Computed values

At the GGA-PBEsol level, SrV₂P₄O₁₄ (P1̄) shows a highest spin magnetic moment among all atomic sites of 1.872 μ_B. At the GGA-PBEsol level, zirconium nitride (P6₃/mmc) (started as P63mc) shows an average volume per atom of 12 Å³/atom. Measurements on ZrN (Fm-3m) find a volume of 11.99 Å³/atom (diffraction). At the rev-vdW-DF2 level, wurtzite zinc sulphide (+2.25% uniaxial strain along [0001], other dimensions held) shows a uniaxial stress (+ tensile, − compressive) of 2.827 GPa. At the Stillinger-Weber (force field) level, CdZnSSe (P3m1) (+2% biaxial strain in the (0001) plane, other dimensions held) shows a strain energy Es of 9.483 meV atom⁻¹ and an average in-plane stress (tensile positive) of 3.103 GPa. According to r²SCAN+D3(BJ), Au₅HCl₄ (I4/mmm) has a formation energy per atom of 0.0 eV atom⁻¹. According to GGA-PBE, Cd₂Zn₄S₃Te₃ (Cm) (+1% biaxial strain in the (001) plane) (remark: doubtful) has a harmonic mean of the directional hole effective masses of 0.203 m₀. According to SCAN, Sn₂CSi₅ (P4̄2m) has a calculated VBM–CBM gap of 0.0 eV. At the GGA-PBE level, monoclinic sodium hydroxide (-1% uniaxial strain along [100]) shows a lowest zone-center optical phonon frequency (negative if imaginary) of -166.2 cm⁻¹, a ⟨ε∞⟩ of 2.337 and an orientationally averaged refractive index in the long-wavelength limit of 1.529. When unstrained NaOH (orthorhombic, Cmcm) is measured, the refractive index is 1.472 (at 589 nm, greatest principal value). According to PBE+D3(BJ), TaWSe₄ (P6̄m2) (+1.5% biaxial strain in the (0001) plane) has a N(E) within ~0.2 eV of EF of 0.421 states/eV per atom, a strain energy Es of 5.840 meV atom⁻¹ and an average in-plane stress (tensile positive) of 3.136 GPa. At the PBE0 level, Be2Zn3S4Se (R3m) shows a calculated direct band gap of 4.724 eV. According to LAK, TiBiFe₂O₆ (R3) has a N(E) within ~0.2 eV of EF of 0.710 states/eV per atom and a highest spin magnetic moment among all atomic sites of 3.853 μ_B. According to GGA-PBE, hcp Au (P63/mmc) has an isotropic aggregate VP of 3.059 km s⁻¹, an isotropic aggregate VS of 1.154 km s⁻¹ and an elastic-constant Debye temperature TD of 148.0 K. When Au (Fm-3m) is measured, the longitudinal speed of sound is 3.2 km/s, the transverse speed of sound is 1200 m/s (293 K, hard-drawn) and the Debye temperature is 170 K (approximate). According to GGA-PBE, wurtzite cadmium telluride (P6₃mc) has a lowest zone-center optical phonon frequency (negative if imaginary) of 28.74 cm⁻¹. According to rev-vdW-DF2, WMoTe₄ (P6̄m2) has a second-order elastic constant C33 of 46.88 GPa, a second-order elastic constant C44 of 20.87 GPa and a VRH Poisson's ratio of 0.185. According to GGA-PBE, Pt₂PdNiSi₄ (Pm) (-1.2% biaxial strain in the (100) plane) has a longest Si–neighbour distance in the first coordination sphere of 2.874 Å and an out-of-plane strain ε⊥ for the (100) orientation of 1.175 %. At the GGA-PBE level, half-Heusler MgNiBi (at 2 GPa) (remark: without LO-TO splitting) shows a highest-frequency Γ mode without LO–TO splitting of 227 cm⁻¹. At the MACE-MPA-0 (machine-learned potential) level, GaScN₂ (P3m1) (remark: without LO-TO splitting) shows a highest-frequency Γ mode without LO–TO splitting of 509 cm⁻¹. At the GGA-PBE level, ZrTiSi2 (Pmn21) (+1.5% uniaxial strain along [100]) shows a N(E) within ~0.2 eV of EF of 0.301 states/eV per atom, a strain energy Es of 2.054 meV atom⁻¹ and a uniaxial stress (+ tensile, − compressive) of 2.795 GPa. According to PET-OMat-S (machine-learned potential), Al8N5P3 (P3m1) has a lowest zone-center optical phonon frequency (negative if imaginary) of 41.78 cm⁻¹. According to r²SCAN+rVV10, 1T-NiTe2 (P-3m1) (-0.75% biaxial strain in the (10-10) plane) has a calculated VBM–CBM gap of 0.0 eV. Experiment gives unstrained NiTe2 (P-3m1) a band gap of 0 eV (a metal, no gap). At the LDA level, Zn₃S₂Te (P3m1) shows a harmonic mean of the directional hole effective masses of 0.236 m₀, a Hill-averaged shear modulus GH of 28.55 GPa, a Young's modulus (Voigt–Reuss–Hill average) of 76.51 GPa, a second-order elastic constant C11 of 126.1 GPa and a second-order elastic constant C12 of 58.91 GPa. At the r²SCAN+rVV10 level, HfMoN2 (P-6m2) (remark: doubtful: it includes the strain energy of another functional's geometry) shows a formation energy per atom of -1.2 eV atom⁻¹. According to MACE-MPA-0 (machine-learned potential), MgCoO2 (P3m1) (remark: not the ground state) has an average volume per atom of 12 Å³/atom. According to r²SCAN, IrPtSi₂ (P2₁/m) (-1.2% biaxial strain in the (001) plane) has a N(E) within ~0.2 eV of EF of 0.122 states/eV per atom. According to HSEsol, a freestanding sheet of tungsten disulfide has an ionization energy of 6.2 eV. At the GGA-PBE level, WIr (P4/mmm) shows a N(E) within ~0.2 eV of EF of 0.440 states/eV per atom and an average Fermi velocity of 7.791 10⁵ m/s. At the MACE-MPA-0+D3(BJ) (machine-learned potential) level, Ba₃ZrTi₂O₉ (Cmmm) shows an average volume per atom of 14 Å³/atom. At the GGA-PBEsol level, Al₄As₃Sb (Pmm2) (-2.4% biaxial strain in the (100) plane) shows a strain energy Es of 12.13 meV atom⁻¹ and an average in-plane stress (tensile positive) of -3.342 GPa. According to MS2, HfZrN₂ (P4/mmm) (+1% biaxial strain in the (001) plane) has an average volume per atom of 12 Å³/atom. According to r²SCAN, GaAlSb₂ (C2/m) has a formation energy per atom of 0.1 eV atom⁻¹. According to PET-OMAD-S (machine-learned potential), CdGePAs (R3m) (-3% uniaxial strain along [0001]) has an average volume per atom of 24 Å³/atom. According to LDA, manganese(II) sulfide (P6₃/mmc) (at 7.5 GPa) has an average volume per atom of 12 Å³/atom. As measured, MnS (F-43m) at ambient pressure has a volume of 21.95 Å³/atom (diffraction).